Crystal  Space group  Case  experiment  Theory  Remark  Valence band maximum below the vacuum level [eV]
cubic ZnTe (110) surface  -  8.5 Å thick layer  ionisation energy = 5.76 eV ((110) face)  LDA  -  5.30
AlBN2  -  (010) film, about 10 Å thick (on the ordered crystal's own axes)  -  r²SCAN  -  5.40
Rb$_2$SiF$_6$ (110) surface  Fm$\bar{3}$m, No. 225  6.1 Å thick layer  -  GGA-PBE  -  7.90
B$_2$AsSb (11$\bar{2}$0) surface  R3m, No. 160  3.5 Å thick layer  -  RPBE  -  4.84
Al4P3As  R3m  (11-20) surface, 5.9 Å film  -  HSE  -  5.97
β-AlGaO$_3$ (100) surface  C2/m, No. 12  17.7 Å thick layer  -  GGA-PBEsol  -  6.90
Bi$_4$Te$_5$S  -  ultrathin sheet  -  PBE+rVV10L  doubtful  5.43
Al$_4$GeO$_8$ (001) surface  C2/m, No. 12  22.7 Å thick layer  -  GGA-PBEsol  -  6.69
SnSSe  Pm, No. 6  ultrathin sheet, thickness 1 layer  -  PBE+D3(BJ)  -  6.05
Cu$_3$BrI$_2$ (100) surface  Imm2, No. 44  8.5 Å thick layer  -  GGA-PBE  -  4.77
KO$_3$Br (11$\bar{2}$0) surface  R3m, No. 160  8.9 Å thick layer  -  r²SCAN  -  6.83
PbCdBr$_4$  P2/m, No. 10  ultrathin sheet, 2-layer slab  -  LDA  -  6.99
InGaPAs  P3m1  (11-20) surface, 6.1 Å film  -  r²SCAN  -  5.51
orthorhombic MgSiN$_2$ (100) surface  Pna2$_1$, No. 33  13.3 Å thick layer  -  GGA-PBE  -  4.78
SiO$_2$  -  (0001)-oriented film, ~13 Å thick  -  GGA-PBEsol  -  8.38
Bi2Te3  R-3m  sheet, 1 layer  Bi2Te3 (R-3m): ionisation energy = 5.3 eV (photoemission threshold)  r2SCAN+D3(BJ)  -  5.58